DFT results

Task: estimate the GGA-PBE result for TiSiC2 [P3m1, no. 156] (-1% strain applied along the [1-100] axis) (remark: doubtful: the k-points may have missed a band edge, or a crossing of bands).
Answer: calculated direct band gap 1.118 eV

Q: What does GW (G₀W₀@PBE) give for MgZn2O3 [P3m1, no. 156] (+1.5% strain applied along the [0001] axis)?
A: The calculated direct band gap is 2.600 eV.
Measurements on MgZn2O3 (alloy, P63mc) find a band gap of 3.99 eV (film, optical transmission).

Task: estimate the HSE06@PBE result for In2AlN3 [I-4m2].
Answer: calculated direct band gap 1.516 eV

Q: What does GW (G₀W₀@LDA) give for marcasite ferrous disulfide [Pnnm, no. 58] (external pressure of 15 GPa)?
A: The calculated direct band gap is 1.369 eV.